Simulation summary

r²SCAN run on TaNb₂O₆ (P-42₁m) finished: elastic shear modulus = 92 GPa, Young's modulus (Y) = 246 GPa
r²SCAN run on LuBiO₄ (P2/c) finished: elastic shear modulus = 33 GPa, Young's modulus (Y) = 93 GPa
r2SCAN+U run on Sr₇PbCu₂₄O₃₂ (Pmmm) finished: elastic shear modulus = 45 GPa, Young's modulus (Y) = 118 GPa
r²SCAN run on La3InHf5Se3S10 (Fmm2) finished: elastic shear modulus = 21 GPa, Young's modulus (Y) = 55 GPa
r²SCAN run on Fe₂B (Fddd) finished: elastic shear modulus = 134 GPa, Young's modulus (Y) = 338 GPa [measured: Fe2B (I4/mcm): Young's modulus 284 GPa (298 K)]
r²SCAN run on TiSnTe (P4/nmm) finished: elastic shear modulus = 52 GPa, Young's modulus (Y) = 130 GPa
r²SCAN run on NaZn₆Mo₁₆TcO₅₆ (P1) finished: elastic shear modulus = 13 GPa, Young's modulus (Y) = 30 GPa
r2SCAN+rVV10 run on Th3ZrNi4Sn4 (P-43m) finished: elastic shear modulus = 56 GPa, Young's modulus (Y) = 145 GPa
r²SCAN run on Ca2CuGa2P3 (P-6m2) finished: elastic shear modulus = 54 GPa, Young's modulus (Y) = 130 GPa
r2SCAN+U run on CrUO₄ (Pbcn) finished: elastic shear modulus = 74 GPa, Young's modulus (Y) = 196 GPa
r2SCAN+rVV10 run on CsHf₁₂B₁₆Bi₇ (P3m1) finished: elastic shear modulus = 36 GPa, Young's modulus (Y) = 89 GPa
r²SCAN run on FeNi₄Cd (F-43m) finished: elastic shear modulus = 67 GPa, Young's modulus (Y) = 179 GPa
r²SCAN run on RhPd2Au3Be4 (Amm2) finished: elastic shear modulus = 66 GPa, Young's modulus (Y) = 175 GPa
r²SCAN run on Mg2PN3 (P42/mnm) finished: elastic shear modulus = 71 GPa, Young's modulus (Y) = 183 GPa
r2SCAN+U run on Ca₈Ni₁₅O₂₁(BO₅)(O₂)₇ (P1) finished: elastic shear modulus = 35 GPa, Young's modulus (Y) = 94 GPa
r²SCAN run on Ba2AgIn3 (Cm) finished: elastic shear modulus = 17 GPa, Young's modulus (Y) = 45 GPa
r²SCAN run on Ti₂CN (P4/nmm) finished: elastic shear modulus = 212 GPa, Young's modulus (Y) = 508 GPa [measured: Ti2CN (alloy, Fm-3m): Young's modulus 430 GPa (sound velocity)]
r²SCAN run on LuMo(PO₄)₃ (R-3) finished: elastic shear modulus = 35 GPa, Young's modulus (Y) = 85 GPa
r²SCAN run on Ca₂(Se₂O₅)(SeO₃) (P-1) finished: elastic shear modulus = 23 GPa, Young's modulus (Y) = 59 GPa
r2SCAN+U run on YCr7Sn8TaAs7O48 (Cmm2) finished: elastic shear modulus = 113 GPa, Young's modulus (Y) = 289 GPa
r²SCAN run on NaTa₁₄Nb₄S₄ (P4/mmm) finished: elastic shear modulus = 27 GPa, Young's modulus (Y) = 75 GPa
r2SCAN+U run on CuNiVO₄ (P4₁22) finished: elastic shear modulus = 50 GPa, Young's modulus (Y) = 137 GPa
r²SCAN run on BaYScO4 (Pnma) finished: elastic shear modulus = 68 GPa, Young's modulus (Y) = 175 GPa
r²SCAN run on Ti19Ge2S36 (P-3m1) finished: elastic shear modulus = 32 GPa, Young's modulus (Y) = 75 GPa